In experiments on GaP (F-43m), the static permittivity is 11.1 (cubic). At the DFT-r2SCAN level, zinc-blende GaP [F-43m] shows a static permittivity of 11.2.
According to r2SCAN0, MgGa2S4 [C2/c] has a static permittivity of 8.8.
Measurements on NaBr (Fm-3m) find a static permittivity of 6.3957 (NaCl structure, single crystal, 300 K, at 1 kHz). At the B3LYP level, rock-salt NaBr shows a static permittivity of 7.5.
Measurements on Ca2ZnSi2O7 (P-421m) find a static permittivity of 11 (polycrystal, microwave measurement). At the HSEsol level, hardystonite (Ca2ZnSi2O7) shows a static permittivity of 11.0.
According to DFT (LDA), KTP-type RbTiO(AsO4) has a static permittivity of 19.9.
As measured, LiBr (Fm-3m) has a static permittivity of 13.28 (NaCl structure, 300 K). At the HSE06+D3 level, rock-salt LiBr [Fm-3m] shows a static permittivity of 11.4.
When Li3BO3 (P21/c) is measured, the static permittivity is 5 (ceramic, microwave frequency, sintered at 600 C). At the DFT-r2SCAN level, alpha-Li3BO3 shows a static permittivity of 6.4.
As measured, NdScO3 (Pnma) has a static permittivity of 24.6 (capacitance at room temperature). At the DFT-PBE level, NdScO3 [Pnma] shows a static permittivity of 27.5.
In the lab, BaTm2ZnO5 (Pnma) shows a static permittivity of 16.1 (at 9.9 GHz). At the revPBE+D3 level, BaTm2ZnO5 [Pnma] shows a static permittivity of 19.9.
Experimentally, Ag2MoO4 (Fd-3m) has a static permittivity of 8.1 (polycrystal, microwave permittivity). According to BLYP, β-Ag2MoO4 has a static permittivity of 15.0.
In experiments on K2Mo2O7 (P-1), the static permittivity is 7.5 (ceramic, microwave, conventionally sintered). According to r2SCAN+D3, K2Mo2O7 [P-1] has a static permittivity of 10.5.
At the DFT-r2SCAN level, Bi2MoO6 [P2_1/c] shows a static permittivity of 29.7.
Experiment gives CdS (P63mc) a static permittivity of 8.9 (300 K). According to PBE+D3, greenockite (CdS) has a static permittivity of 9.4.
Experiment gives Bi2ZnB2O7 (Pba2) a static permittivity of 36.8 (orthorhombic, single crystal, 298 K, component eps11, constant stress). At the revPBE+D3 level, Bi2ZnB2O7 [Pba2] shows a static permittivity of 20.5.
As measured, BeO (P63mc) has a static permittivity of 6.9. At the DFT-PBEsol level, wurtzite BeO [P63mc] shows a static permittivity of 7.1.
In the lab, YVO4 (I41/amd) shows a static permittivity of 9.9 (polycrystal, microwave dielectric measurement). At the DFT-PBEsol level, wakefieldite (YVO4) shows a static permittivity of 11.6.